Computed values

Compound	Space group	System	Method	Remark	Result	measured
In3B2P3As2	Imm2	-	GGA-PBEsol	-	heat of formation 0.11 eV/atom	-
V3Zr3C5N	P4/mmm	-	mTASK	-	magnetic moment per atom 0.25 μB/atom	-
intermetallic MgSc2Pt2	Immm	-	GGA-PBEsol	-	incompressibility 120 GPa	-
Ga3NAs2	P3m1	-	GGA-PBEsol	doubtful	ρph(300 K) in the ab plane 72.83 μΩ cm; phonon contribution to the c-axis resistivity at 300 K 180.3 μΩ cm; dimensionless electron–phonon coupling λel-ph 0.205; electron mean free path λ (300 K) 9.832 nm	-
magnesium hafnate	R3c	in the MgTiO3 lattice	r²SCAN	-	nearest-neighbor distance averaged over all atoms 1.957 Å; average distance from the Hf site to its 3 nearest neighbors 1.982 Å	-
NaCl-type indium monotelluride	-	ε_biax = +1.2% in the (111) plane	HSE06	-	E(ε) − E(0) 1.690 meV per atom	-
L12 SnPt3	-	ε_biax = -0.5% in the (111) plane	HSE06	-	computed bandgap 0.00 eV	-
lithium beryllium arsenide LiBeAs	P63/mmc	-	TASK	-	hole eff. mass (directional harmonic avg.) 0.365 mₑ	-
ordered Cs0.5K0.5HO	P1	-	LDA	doubtful: the cell and its end members may not have kept one structure	enthalpy of mixing ΔH_mix from the Cmc21 end members CsHO and KHO 29.77 meV per atom	-
tantalum vanadium nitride Ta2VN3	P-62c	-	HSE06	-	density of states N(E) averaged over approximately EF ± 0.4 eV 0.133 states/eV per atom	-
cobalt germanide Co3Ge	Pm-3m	-	HSE12s	-	density of states N(E) averaged over approximately EF ± 0.2 eV 0.216 states/eV per atom; DOS spin polarization near EF 25.55 %; largest on-site spin moment 1.812 μ_B	-
intermetallic Ta4Nb4MnFe	Cmmm	[010] axis strained uniaxially by +0.8%	GGA-PBEsol	-	mean atomic volume 16.1 Å3/atom	-
intermetallic Sc3Ru2Ga	P4/mmm	-	optPBE-vdW	-	heat of formation -0.66 eV/atom	-
intermetallic La3CoSn	Pm-3m	ε_biax = -0.8% in the (111) plane	r2SCAN+rVV10	-	density of states N(E) averaged over approximately EF ± 0.2 eV 0.673 states/eV per atom	-
silicon disulfide	Pna21	-	GGA-PBEsol	-	minimum optical phonon frequency ω_min at the Γ point (imaginary modes negative) 87.60 cm-1; ε∞ (isotropic average) 5.689; long-wavelength refractive index n∞ averaged over polarisation directions 2.385	-
InB3PSb3	Pmm2	-	WC	doubtful: it includes the strain energy of another functional's geometry	heat of formation 0.26 eV/atom	-
gold silicide Au4Si	I-42m	-	LDA	-	minimum optical phonon frequency ω_min at the Γ point (imaginary modes negative) 42.80 cm-1	-
strontium zinc phosphide SrZn2P4	I4/mmm	-	LDA	doubtful: it includes the strain energy of another functional's geometry	heat of formation -0.28 eV/atom	-
cesium silver iodide Cs3Ag2I	P4/mmm	-	r²SCAN	-	heat of formation -0.56 eV/atom	-
intermetallic Pt3Pd2	P-3m1	-	GGA-PBEsol	-	minimum optical phonon frequency ω_min at the Γ point (imaginary modes negative) 33.37 cm-1	-
W3Ru	Pm-3n	on the lattice of Ta3Ru	HSE06	-	computed bandgap 0.00 eV	-
Al2AgCuC2O2Cl8	P1	-	r2SCAN+D3(BJ)	without LO-TO splitting	highest optical phonon frequency at Γ 2200 cm-1	-
ordered Mg0.2Zn0.8S	I-4	-	mTASK	-	computed bandgap 4.52 eV	-
intermetallic Sr2ScAg3	P4/mmm	-	r²SCAN	-	mean atomic volume 25.8 Å3/atom	-
ordered HgS0.25Te0.75	C2/m	in the Sn4STe3 lattice	GGA-PBEsol	-	density of states N(E) averaged over approximately EF ± 0.2 eV 0.536 states/eV per atom	-
intermetallic VCo2	Immm	-	PET-OMat-S (machine-learned potential)	-	mean atomic volume 11.4 Å3/atom	-
GaB2P2Sb	P3m1	at 20 GPa	GGA-PBEsol	without LO-TO splitting	highest optical phonon frequency at Γ 837 cm-1	-
KNaAsH	P3m1	-	GGA-PBEsol	doubtful	low-frequency dielectric constant 13.1	-
intermetallic IrRhIn2	Pmmm	-	r²SCAN	-	mean atomic volume 16.6 Å3/atom	-
silica	Ibam	ε_biax = -1.2% in the (010) plane	HSE06	-	computed direct gap Eg,dir 7.818 eV	unstrained SiO2 (P42/mnm): optical gap 8.75 eV (single crystal, 290 K, optical absorption threshold)
Ruddlesden-Popper barium orthostannate	-	+1.6% biaxial strain parallel to (001), zero out-of-plane strain	HSE06	-	computed direct gap Eg,dir 4.485 eV	-
intermetallic MoAl3Cu2	P4/mmm	-	GGA-PBEsol	-	heat of formation -0.12 eV/atom	-